Simulation summary

According to HSE06, MnFe2Al3 (space group P4/mmm) has a mean density of states in a window of roughly ±0.4 eV centred on E_F of 0.259 states/eV per atom and a degree of spin polarisation around E_F of -12.45 %. According to HISS, ZrTi2Pd3Zn6 (space group Imm2) has a mean density of states in a window of roughly ±0.4 eV centred on E_F of 0.362 states/eV per atom. According to HSE03, Y3Au3Ag3Al2Ga (space group Imm2) has a mean density of states in a window of roughly ±0.4 eV centred on E_F of 0.328 states/eV per atom. According to r2SCAN+rVV10, Fe8SbAs3 (space group I4mm) has a mean density of states in a window of roughly ±0.4 eV centred on E_F of 0.518 states/eV per atom, a degree of spin polarisation around E_F of -30.67 % and a largest on-site spin moment of 3.026 Bohr magnetons. According to GGA-PBEsol, L10 MnPd (space group P4/mmm) (+2% uniaxial strain along [001]) has a mean density of states in a window of roughly ±0.4 eV centred on E_F of 0.591 states/eV per atom, a maximum zone-centre phonon frequency ω_max of the modelled cell of 217.4 1/cm, a largest on-site spin moment of 3.696 Bohr magnetons, an E(ε) − E(0) of 2.340 meV/atom and a uniaxial stress (+ tensile, − compressive) of 2.604 GPa. Experimentally, unstrained MnPd (CuAuI type, P4/mmm) has an ordered moment of 4.4 μB (for Mn, 298 K, neutron diffraction). According to r²SCAN, ZrS (space group P4/nmm) has a mean density of states in a window of roughly ±0.4 eV centred on E_F of 0.588 states/eV per atom. At the rSCAN level, CuPdAu7 (space group P312) shows a mean density of states in a window of roughly ±0.4 eV centred on E_F of 0.294 states/eV per atom. According to r²SCAN, Fe (space group Fm-3m) (remark: doubtful) has a mean density of states in a window of roughly ±0.4 eV centred on E_F of 1.613 states/eV per atom, an arithmetic mean of the Voigt and Reuss shear moduli of 183.5 GPa, a Hill Young's modulus E_H of 461.0 GPa, an elastic constant C11 of 457.9 GPa, an elastic constant C12 of 243.4 GPa and an elastic constant C44 of 263.0 GPa. Experimentally, Fe (Im-3m) has a shear modulus of 80 GPa (99.9+% purity) and a Young's modulus of 206 GPa (293 K). At the HSE06 level, TaCrIr10 (space group C2/m) shows a mean density of states in a window of roughly ±0.4 eV centred on E_F of 0.538 states/eV per atom, a degree of spin polarisation around E_F of 16.97 % and a largest on-site spin moment of 3.003 Bohr magnetons. At the GGA-PBEsol level, Sc3Ru2Ga (space group P4/mmm) shows a mean density of states in a window of roughly ±0.4 eV centred on E_F of 0.484 states/eV per atom. According to HISS+SOC, Zr8AgAuIn2 (space group C2/m) has a mean density of states in a window of roughly ±0.4 eV centred on E_F of 0.610 states/eV per atom. According to WC, Mn3PdPt2Ni6 (space group C2/m) has a mean density of states in a window of roughly ±0.4 eV centred on E_F of 1.092 states/eV per atom, a degree of spin polarisation around E_F of 10.91 % and a largest on-site spin moment of 3.392 Bohr magnetons. According to r2SCAN+SOC, Nb11Os (space group Immm) (12 GPa) has a mean density of states in a window of roughly ±0.4 eV centred on E_F of 0.998 states/eV per atom. At the r²SCAN level, Pd2CuSn (space group Fmmm) shows a mean density of states in a window of roughly ±0.4 eV centred on E_F of 0.376 states/eV per atom and a maximum zone-centre phonon frequency ω_max of the modelled cell of 208.4 1/cm. At the GGA-PBEsol level, spinel MgV2O4 (space group Fd-3m) (uniaxially strained by -0.8% along [001]) (remark: not the ground state) shows a mean density of states in a window of roughly ±0.4 eV centred on E_F of 0.645 states/eV per atom, a degree of spin polarisation around E_F of 72.70 %, a largest on-site spin moment of 1.500 Bohr magnetons, an E(ε) − E(0) of 0.179 meV/atom and a uniaxial stress (+ tensile, − compressive) of -0.573 GPa. In experiments on MgV2O4 (Fd-3m), the ordered moment is 0.47 μB (for V, the component along c, at a low temperature, by neutron diffraction, on a single crystal). According to N12, LaZnAl (space group Imm2) has a mean density of states in a window of roughly ±0.4 eV centred on E_F of 0.649 states/eV per atom. At the TPSS level, In6Sb3Te2Se (space group C2/m) shows a mean density of states in a window of roughly ±0.4 eV centred on E_F of 0.370 states/eV per atom. At the HSE06 level, Ba2SrLa3Ca6 (space group I4mm) ((110) biaxial strain, ε = +1.5%) shows a mean density of states in a window of roughly ±0.4 eV centred on E_F of 1.170 states/eV per atom, an E(ε) − E(0) of 1.412 meV/atom and an average in-plane stress (tensile positive) of 0.334 GPa. At the optB88-vdW level, Sr2SnGe2 (space group P2/m) shows a mean density of states in a window of roughly ±0.4 eV centred on E_F of 0.417 states/eV per atom. According to GGA-PBEsol, HfZrPd4 (space group Cmmm) has a mean density of states in a window of roughly ±0.4 eV centred on E_F of 0.554 states/eV per atom, a maximum zone-centre phonon frequency ω_max of the modelled cell of 198.3 1/cm and a ΔH_mix relative to HfPd2 (I4/mmm) and ZrPd2 (I4/mmm) of -0.033 meV/atom. At the LDA level, Mg2CdZn3Se6 (space group P3m1) shows a mean density of states in a window of roughly ±0.4 eV centred on E_F of 0.245 states/eV per atom. At the LDA level, VIrRhZn (space group Imm2) shows a mean density of states in a window of roughly ±0.4 eV centred on E_F of 0.729 states/eV per atom. According to r²SCAN, TaW5 (space group P-1) has a mean density of states in a window of roughly ±0.4 eV centred on E_F of 0.351 states/eV per atom. At the PBEsol+SOC level, Fe2Ga2Ge (space group C2/m) (remark: not the ground state) shows a mean density of states in a window of roughly ±0.4 eV centred on E_F of 0.817 states/eV per atom, a largest on-site spin moment of 1.700 Bohr magnetons and a highest atom-resolved orbital moment m_L in absolute value of 0.069 Bohr magnetons. At the GGA-PBEsol level, Ru2CoNi2 (space group C2/m) shows a mean density of states in a window of roughly ±0.4 eV centred on E_F of 1.322 states/eV per atom, a degree of spin polarisation around E_F of -31.85 %, a maximum zone-centre phonon frequency ω_max of the modelled cell of 276.8 1/cm, a largest on-site spin moment of 1.760 Bohr magnetons and a ΔH_mix relative to Ru2Co3 (R-3m) and Ru2Ni3 (R-3m) of 5.043 meV/atom. According to BEEF-vdW, NiAl2 (space group Fm-3m) has a mean density of states in a window of roughly ±0.4 eV centred on E_F of 0.458 states/eV per atom and a maximum zone-centre phonon frequency ω_max of the modelled cell of 326.2 1/cm. At the LDA level, Ba3Ti2Se6 (space group I4/mmm) (remark: doubtful) shows a mean density of states in a window of roughly ±0.4 eV centred on E_F of 0.736 states/eV per atom and a largest on-site spin moment of 0.000 Bohr magnetons. According to HSE06+D3(BJ), Ti2Mo2S5Se3 (space group P3m1) (+3.38% shear strain between [11-20] and [1-100]) has a mean density of states in a window of roughly ±0.4 eV centred on E_F of 0.104 states/eV per atom, an E(ε) − E(0) of 4.520 meV/atom and a shear stress of 2.371 GPa. At the HISS level, Y6Co4NiPd (space group I4/mmm) (uniaxially strained by -2.4% along [100]) shows a mean density of states in a window of roughly ±0.4 eV centred on E_F of 0.429 states/eV per atom, a degree of spin polarisation around E_F of 17.48 %, a largest on-site spin moment of 1.616 Bohr magnetons, an E(ε) − E(0) of 4.604 meV/atom and a uniaxial stress (+ tensile, − compressive) of -3.066 GPa. At the GGA-PBEsol level, SnGe (space group P-6m2) shows a mean density of states in a window of roughly ±0.4 eV centred on E_F of 0.105 states/eV per atom. At the HSE06 level, TaNb2Au6Ga3 (space group Cmmm) shows a mean density of states in a window of roughly ±0.4 eV centred on E_F of 0.391 states/eV per atom. According to HSE06, VZn3 (space group Fmmm) has a mean density of states in a window of roughly ±0.4 eV centred on E_F of 0.227 states/eV per atom, a degree of spin polarisation around E_F of 8.35 %, a maximum zone-centre phonon frequency ω_max of the modelled cell of 237.8 1/cm and a largest on-site spin moment of 2.480 Bohr magnetons.